DFT results

[DD-RSH-CAM] SnH3Cl in Cmc21: calculated band gap = 7.6 eV
[WC] CuCo2Sn2 in Pmma, biaxial ε_∥ = +1.6%, (100) plane: calculated band gap = 0.0 eV
[hybrid DFT (HSE06)] Mg5MnS6 in C2/m: calculated band gap = 3.0 eV
[N12-SX] Sc2ZrPd in P4/mmm: calculated band gap = 0.0 eV
[r²SCAN+SOC] 1T-Gd2CCl2: calculated band gap = 0.7 eV [experiment: band gap = 0.39 eV (layered trigonal MXene-type, powder, UV-vis-NIR diffuse reflectance)]
[DFT (PBEsol)] Sr2Zn4GeSi3 in P-4m2, +2% biaxial strain in the (001) plane: calculated band gap = 0.0 eV
[SCAN+rVV10] O in P41212, at 4 GPa: calculated band gap = 1.0 eV
[rVV10] SiH4 in I-43m: calculated band gap = 6.5 eV